Computed values

formula	space group	case	observed	theory	result
2H-SnS2	-	+2.25% shear strain between [0001] and [11-20]	unstrained SnS2 (CdI2 type, P-3m1): smallest direct gap 2.88 eV (single crystal, forbidden direct transitions, optical absorption)	sX-LDA	computed smallest direct gap 2.438 eV; energy relative to the unstrained cell 0.337 meV/atom; shear stress 0.194 GPa
Sn6SiO8	F-43m	-	-	DFT-HSE06	computed smallest direct gap 2.575 eV
gamma-TaNO	-	-	smallest direct gap 2.59 eV (powder, optical)	DFT-HSE06	computed smallest direct gap 3.660 eV
BaGa2Te4	P4/nbm	on the lattice of BaIn2Te4	-	r2SCAN+D3(BJ)-ATM	computed smallest direct gap 0.947 eV
LuCaNO	Pmma, No. 51	-	-	rev-vdW-DF2	computed smallest direct gap 1.373 eV
SnGe2N4	Imma, No. 74	+1% biaxial strain in the (010) plane	-	DFT-HSE06	computed smallest direct gap 1.974 eV
K3Na2Br5	C2/m, No. 12	on the lattice of Na2Tl3Br5	-	GW (G0W0@r2SCAN)	computed smallest direct gap 6.851 eV
Rb2H2Te	C2/c, No. 15	-	-	DD-RSH-CAM	computed smallest direct gap 5.163 eV
diamond (C)	-	-1.2% uniaxial strain along [111]	unstrained C (diamond, Fd-3m): smallest direct gap 7.3 eV (298 K)	PBEsol+D3(BJ)	computed smallest direct gap 5.477 eV
half-Heusler PtHfGe	-	+2.4% uniaxial strain along [001]	-	DD-PBE0	computed smallest direct gap 1.424 eV
SnGe2Si5	P-42m	-1% uniaxial strain along [001]	-	DFT-HSE06	computed smallest direct gap 0.632 eV
Zn3BeSeTeS2	Pmm2, No. 25	-	-	DFT-HSE06	computed smallest direct gap 2.078 eV
KMg2Cd2Sb3	R-3m	-	-	DFT-HSE06	computed smallest direct gap 0.818 eV; hole mass (harmonic mean over directions) 0.141 m_e
NaLa2TaO6	P21/c	-	-	r2SCAN+SOC	computed smallest direct gap 4.626 eV
AlAuS2	C2, No. 5	-	-	DFT-HSE06	computed smallest direct gap 2.722 eV
CsRb2ReO4	I-4	-	-	DFT-HSE06	computed smallest direct gap 3.384 eV; hole mass (harmonic mean over directions) 4.793 m_e; shear modulus (Hill average) 11.20 GPa; Young's modulus (Hill average) 29.59 GPa; elastic constant C11 62.53 GPa; elastic constant C12 21.19 GPa
MgCd5S4Se2	Pmm2, No. 25	-	-	DFT-r2SCAN	computed smallest direct gap 1.622 eV
rutile GeO2	P42/mnm, No. 136	+1.6% uniaxial strain along [001]	unstrained GeO2 (rutile, P42/mnm): band gap 4.6 eV	LDA (VWN)	computed smallest direct gap 1.449 eV
SnPb5Te6	P-3m1, No. 164	-	-	DFT-PBEsol	computed smallest direct gap 0.496 eV
ZnTe	P6422, No. 181	-	ZnTe (F-43m): band gap 2.39 eV (2 K)	DD-RSH-CAM	computed smallest direct gap 1.322 eV
Al2GaP3	I-4m2, No. 119	-1% biaxial strain in the (001) plane	-	DD-r2SCANH	computed smallest direct gap 2.812 eV
MgCd2SeSTe	Cm	+3% biaxial strain in the (001) plane	-	RS-DDH	computed smallest direct gap 2.153 eV
PbN3Cl	P21/m, No. 11	+2.4% uniaxial strain along [001]	-	HISS	computed smallest direct gap 4.179 eV
Sc4Sr3O9	R3, No. 146	-	-	DFT-PBEsol	computed smallest direct gap 3.643 eV